At the LDA level, trigonal TiPb2S3Se3 (P3m1) shows a density of states within about 0.2 eV of the Fermi energy of 0.267 states/eV per atom, a Hill shear modulus of 13.64 GPa, a VRH-averaged elastic modulus E of 36.88 GPa, a stiffness matrix element C11 of 106.2 GPa, a stiffness matrix element C12 of 35.39 GPa and a stiffness matrix element C13 of 27.77 GPa.
According to r²SCAN, monoclinic Ni6Ru3W2Mo (C2/m) has a density of states within about 0.4 eV of the Fermi energy of 0.768 states/eV per atom, a max. Γ phonon freq. (computed cell) of 256.0 cm⁻¹ and a ΔH_mix relative to WRuNi2 (P4/mmm) and MoRuNi2 (P4/mmm) of -0.894 meV per atom.
Measurements on MoN (hexagonal, ordered, P63mc) find a band gap of 0 eV (a metal, no gap). According to LDA+SOC, delta1-molybdenum mononitride has a calculated band-gap energy of 0.00 eV.
At the HSE06 level, tetragonal GaPd2Pt (P4/mmm) shows an E_f of -0.59 eV per atom.
According to vdW-DF, rhombohedral ordered Rb0.5K0.5H (R3m) has an E_f of -0.39 eV per atom.
At the AM05 level, NiCu4 (I4/m) (+2.4% biaxial strain in the (001) plane) shows a mean atomic volume of 11.2 Å³/atom.
According to PBEsol, cubic RhCsRb2F6 (Fm-3m) has a calculated Eg^dir of 2.243 eV.
According to HSE06, tetragonal Rb2GeF4Br2 (I4/mmm) (+0.75% biaxial strain in the (100) plane) has a calculated Eg^dir of 5.426 eV.
According to HSE06, cubic Fe5Hf (F-43m) has a bulk modulus K of 153 GPa.
Experiment gives unstrained CdTe (F-43m) a highest zone-centre phonon of 141 cm⁻¹ (Raman scattering). According to HSE06, wurtzite cadmium telluride (P63mc) (+1% uniaxial strain along [0001]) (remark: without LO-TO splitting) has an ω_max(Γ) of 138 cm⁻¹.
At the PBEsol level, cubic sodium antimonide (-0.5% uniaxial strain along [001]) (remark: without LO-TO splitting) shows an ω_max(Γ) of 169 cm⁻¹.
At the HSE06 level, tetragonal Al2ZnAuLa (I-4m2) shows a density of states within about 0.2 eV of the Fermi energy of 0.328 states/eV per atom, a Hill shear modulus of 47.08 GPa, a VRH-averaged elastic modulus E of 119.3 GPa, a stiffness matrix element C11 of 154.3 GPa, a stiffness matrix element C12 of 33.53 GPa and a stiffness matrix element C13 of 63.35 GPa.
At the PBEsol level, cubic Ga4Cr (Im-3m) shows an E_f of -0.16 eV per atom.
At the PBEsol level, orthorhombic ordered Cs0.5Li0.5AgBr2 (I222) shows a mean atomic volume of 31.0 Å³/atom.
According to TPSS, hexagonal TlY2CsSe4 (P-6m2) (+1% uniaxial strain along [0001]) has a calculated Eg^dir of 2.468 eV.
At the HSE06 level, cubic AlNi2V (Fm-3m) shows a lowest q = 0 optical phonon frequency ν_opt (minus sign if imaginary) of 140.3 cm⁻¹.